{"formula": "Hf2Ge", "sg": "I4/mcm", "xc": "PET-OMat-S (machine-learned potential)", "volume [Å³ per atom]": 19}
{"formula": "YSc2Pd3", "sg": "P4/mmm", "xc": "rMS-RPBEl", "volume [Å³ per atom]": 19}
{"formula": "galena (lead sulfide)", "experiment": "volume 25.86 Å³/atom (120 K, diffraction)", "xc": "HSE", "volume [Å³ per atom]": 27}
{"formula": "HfZrGe2", "sg": "P21/m", "case": "(4,4) superlattice", "xc": "SevenNet-l3i5 (machine-learned potential)", "volume [Å³ per atom]": 19}
{"formula": "Zr2InGa", "sg": "Cmmm", "xc": "MACE-MPA-0 (machine-learned potential)", "volume [Å³ per atom]": 21}
{"formula": "MnCoFe2Al8", "sg": "P4/mmm", "case": "2 + 2 superlattice", "xc": "GGA-PBEsol", "volume [Å³ per atom]": 13}
{"formula": "Ca2Pd2Ga", "sg": "Fdd2", "xc": "PET-OMat-S (machine-learned potential)", "volume [Å³ per atom]": 22}
{"formula": "delafossite silver indium oxide", "experiment": "volume 14.63 Å³/atom (diffraction)", "xc": "SevenNet-l3i5 (machine-learned potential)", "volume [Å³ per atom]": 15}
{"formula": "WBC", "sg": "P2/c", "case": "2 + 2 superlattice", "xc": "r²SCAN", "volume [Å³ per atom]": 9}
{"formula": "MnCu4ZnGa2", "sg": "P4/mmm", "xc": "GGA-PBEsol", "volume [Å³ per atom]": 13}
{"formula": "CuAgC4N6", "sg": "C2/m", "case": "(1,1) superlattice", "xc": "rev-vdW-DF2", "remark": "doubtful: two programs disagree under rev-vdW-DF2", "volume [Å³ per atom]": 14}
{"formula": "HfZrNi2Si4", "sg": "P4mm", "xc": "HSE", "volume [Å³ per atom]": 15}
{"formula": "Fe3Ge", "sg": "Pm-3n", "experiment": "Fe3Ge (P63/mmc): volume 12.21 Å³/atom (diffraction)", "xc": "PET-OMat-S (machine-learned potential)", "volume [Å³ per atom]": 12}
{"formula": "Ti2TaNb", "sg": "Pmm2", "case": "(1,1) superlattice", "xc": "MACE-MPA-0 (machine-learned potential)", "volume [Å³ per atom]": 18}
{"formula": "YPt2B2C", "sg": "I4/mmm", "xc": "MACE-MPA-0 (machine-learned potential)", "volume [Å³ per atom]": 13}
{"formula": "MoWIr2Co4", "sg": "Cm", "case": "(2,2) superlattice", "xc": "r²SCAN", "volume [Å³ per atom]": 13}